Calculated properties

Task: estimate the r²SCAN+rVV10 result for orthorhombic B2 Ce1 Os2 (Fddd).
Answer: ΔHf -0.5 eV/atom

Q: What does r²SCAN+rVV10 give for the (11-22) surface of AlB2-type NbB2 (P6/mmm)?
A: The work function Φ is 4.4 eV.
Experiment gives NbB2 (P6/mmm) a work function of 3.65 eV (probably effective work function, type uncertain, thermionic emission).

Task: estimate the r²SCAN+rVV10 result for the Heusler Cu2ZrAl(100) surface (Fm-3m).
Answer: E_surf 2.2 J/m2

Q: What does r²SCAN+rVV10 give for the tetragonal Al1 Pa3(100) surface (I4/mmm)?
A: The work function Φ is 3.6 eV.

Task: estimate the r²SCAN+rVV10 result for the tetragonal Li1 Sn3(112) surface (I4/mmm).
Answer: E_surf 0.5 J/m2

Q: What does DFT-r2SCAN give for the (102) surface of YMg2Si2 (P4/mmm)?
A: The E_surf is 1.1 J/m2.

Task: estimate the DFT-r2SCAN result for the cubic Si31 Ti1(310) surface (I-43m) (remark: may be polar).
Answer: E_surf 1.5 J/m2

Q: What does DFT-PBEsol give for the L21 ScAu2In(111) surface?
A: The E_surf is 1.2 J/m2.

Task: estimate the r²SCAN+rVV10 result for the orthorhombic B6 Os8 Y3(001) surface (Fmmm).
Answer: E_surf 2.9 J/m2

Q: What does GW (G0W0 from r²SCAN) give for zircon-type TaBO4?
A: The calculated Eg is 5.6 eV.

Task: estimate the r²SCAN+rVV10 result for cubic La3 O1 Pb1 (Pm-3m).
Answer: ΔHf -1.7 eV/atom

Q: What does DFT-r2SCAN give for the tetragonal Au2 Sc2 Sn1(100) surface (P4/mbm)?
A: The work function Φ is 4.4 eV.

Task: estimate the r²SCAN+rVV10 result for omega-WB2.
Answer: volume per atom 9 Å³ per atom
Measurements on it find a volume of 8.91 Å³/atom (diffraction).

Q: What does an optimally tuned hybrid (PBE-based, with a spin-orbit correction) give for zinc-blende InP?
A: The calculated lowest direct band gap minus fundamental band gap from the optimally tuned hybrid is 0.00 eV.

Task: estimate the DFT-r2SCAN result for the B2 ScAu(221) surface.
Answer: work function Φ 3.4 eV

Task: estimate the DFT (LDA) result for the (010) surface of Sc2Au (Pnma).
Answer: E_surf 1.6 J/m2

Task: estimate the r²SCAN+rVV10 result for the tetragonal La2 Sb1 Te1(110) surface (P4/mmm).
Answer: work function Φ 3.0 eV

Task: estimate the r²SCAN+rVV10 result for trigonal Al1 H1 Si1 Sr1 (P3m1).
Answer: calculated Eg 0.9 eV
Measurements on it find an optical gap of 0.63 eV (at an unstated temperature, by optical absorption).

Task: estimate the r²SCAN, against HSE06's band edges result for a substitutional nickel impurity at the gallium site in α-GaN.
Answer: acceptor transition level relative to the valence band maximum 2.11 eV and depth of the deepest CTL from the closest band edge 1.08 eV

Task: estimate the r²SCAN+rVV10 result for Ba2CuO2Br (R-3m).
Answer: net spin moment 0.0 μB per atom

Task: estimate the r²SCAN+rVV10 result for the D022 TaNi3(111) surface (spin polarization neglected).
Answer: work function Φ 4.6 eV

Q: What does DFT-HSE06 give for rhombohedral Ba2 Cl1 Cu1 O2 (R-3m)?
A: The calculated direct gap Eg^dir is 3.88 eV.

Q: What does r²SCAN+rVV10 give for the tetragonal Sn1 Te1 Y2(110) surface (P4/mmm)?
A: The E_surf is 0.7 J/m2.

Task: estimate the DFT-r2SCAN result for the (310) surface of HfSi31 (I-43m) (remark: may be polar).
Answer: E_surf 1.5 J/m2

Task: estimate the r²SCAN+rVV10 result for trigonal Cl1 Ga1 Y1 (P-3m1).
Answer: E_exfol 13.2 meV/Å^2

Task: estimate the r²SCAN+rVV10 result for cubic In1 Li2 Rh1 (F-43m).
Answer: calculated Eg 0.0 eV

Task: estimate the DFT-r2SCAN result for cubic As26 Ga27 S1 (F-43m).
Answer: shear modulus G 39 GPa and modulus of elasticity in tension 98 GPa

Q: What does DFT-r2SCAN give for rock-salt CaS (Fm-3m)?
A: The calculated density is 2.59 g/cm³, the energy relative to the most stable decomposition products is -399 meV/atom and the atomisation energy per atom is 4.98 eV/atom.
When CaS (Fm-3m) is measured, the density is 2.59 g/cm³ (oldhamite, cubic) and the cohesive energy is 222 kcal/mol, or 4.81 eV per atom.

Q: What does DFT-r2SCAN give for the cubic In2 Li1 Pt1(331) surface (Fm-3m)?
A: The E_surf is 0.8 J/m2.

Q: What does r²SCAN+rVV10 give for Sr2CuO2I (R-3m)?
A: The calculated density is 4.67 g/cm³, the energy relative to the most stable decomposition products is 35 meV/atom and the atomisation energy per atom is 4.69 eV/atom.

Q: What does DFT-r2SCAN give for cubic Cu26 Rh1 (Fm-3m)?
A: The volume per atom is 12 Å³ per atom.

Task: estimate the DFT-HSE06 result for trigonal Al1 Ba1 Ge1 H1 (P3m1).
Answer: calculated Eg 1.2 eV